DFT results

At the DFT-HSE06 level, Ca$_2$NaCl$_5$ (Cmcm) shows a computed band gap of 6.60 eV.
According to DFT-HSE06, Zn$_2$MgSe$_3$ (Cmc2$_1$) has a total magnetic moment per atom of 0.00 μB per atom.
At the DFT-r2SCAN level, MoVZr (Imma) shows a shear modulus of elasticity of 45 GPa and a modulus of elasticity in tension of 123 GPa.
According to DFT-r2SCAN, rhombohedral Cr$_2$Se$_3$ has a maximum local magnetic moment of 3.03 μB, a magnetization of 0.68 T, an abs((N_↑ − N_↓)/(N_↑ + N_↓)) at E$_F$ of 100 % and an E(lowest non-FM order) − E(FM) of 15 meV per magnetic atom. As measured, it has an ordered moment of 2.6 μB (for Cr, 6.5 K, quoted from the magnetic structure study of Adachi et al.).